First-principles data

r²SCAN run on MnPdPt4 (space group C2/m) (remark: not the ground state) finished: mean atomic volume = 15.1 Å³/atom
r²SCAN run on Sc5SiS5 (space group C2/m) finished: mean atomic volume = 19.8 Å³/atom
r2SCAN+D3(BJ)-ATM run on BiSb2GaTe6 (space group Cm) finished: mean atomic volume = 33.3 Å³/atom
PET-OMat-S (machine-learned potential) run on Ba3Ni2RuIr3As6 (space group F222) finished: mean atomic volume = 21.5 Å³/atom
GGA-PBEsol run on SrYAu2Zn2 (space group P-3m1) finished: mean atomic volume = 22.2 Å³/atom
BEEF-vdW run on Sr2Pd6Ga (space group C2/m) finished: mean atomic volume = 20.2 Å³/atom
PET-OMat-S (machine-learned potential) run on Ca4Rh2Zn3 (space group C2/m) finished: mean atomic volume = 23.8 Å³/atom
GGA-PBEsol run on calcium ruthenium trioxide (CaRuO3) (space group Pnma) (remark: doubtful) finished: mean atomic volume = 11.1 Å³/atom [measured: volume 11.29 Å³/atom (diffraction)]
PET-OMat-S+D3(BJ) (machine-learned potential) run on SbAs3Se6 (space group Pmc21) finished: mean atomic volume = 24.5 Å³/atom
GGA-PBEsol run on Ta5Fe (space group P4/mmm) finished: mean atomic volume = 16.4 Å³/atom
HSE run on Ba2Ag2Cu2Se3S (space group Cm) finished: mean atomic volume = 24.1 Å³/atom
r2SCAN+rVV10 run on Sc2NiAg (space group P4/mmm) finished: mean atomic volume = 17.5 Å³/atom
r²SCAN run on Y6Ir3CoNi2Zn3 (space group Imm2) finished: mean atomic volume = 19.2 Å³/atom
MACE-MPA-0+D3(BJ) (machine-learned potential) run on Ca2OCl2 (space group P-3m1) finished: mean atomic volume = 20.7 Å³/atom
r2SCAN+D3(BJ) run on ScInSe3 (space group Cmc21) finished: mean atomic volume = 25.5 Å³/atom
MACE-MPA-0 (machine-learned potential) run on BaAuO2 (space group P63/mmc) finished: mean atomic volume = 23.9 Å³/atom
PET-OMat-S (machine-learned potential) run on Nb2Mo3Si10 (space group Fmmm) finished: mean atomic volume = 14.1 Å³/atom
r2SCAN+SOC run on V2Rh3 (space group Immm) finished: mean atomic volume = 13.5 Å³/atom
HSE03 run on TiNb2Si3Ge3 (space group C2) finished: mean atomic volume = 15.1 Å³/atom
r²SCAN run on Rh6CuAl5 (space group Cmmm) finished: mean atomic volume = 13.1 Å³/atom
SevenNet-l3i5+D3(BJ) (machine-learned potential) run on Lu2CCl2 (space group C2/m) finished: mean atomic volume = 20.3 Å³/atom
HSE run on TaRh2 (space group C2/m) finished: mean atomic volume = 15.0 Å³/atom
GGA-PBEsol run on magnesium dicarbide (MgC2) (space group C2/m) finished: mean atomic volume = 11.9 Å³/atom
GGA-PBEsol run on Sc4MnCu3 (space group Pmmm) finished: mean atomic volume = 16.3 Å³/atom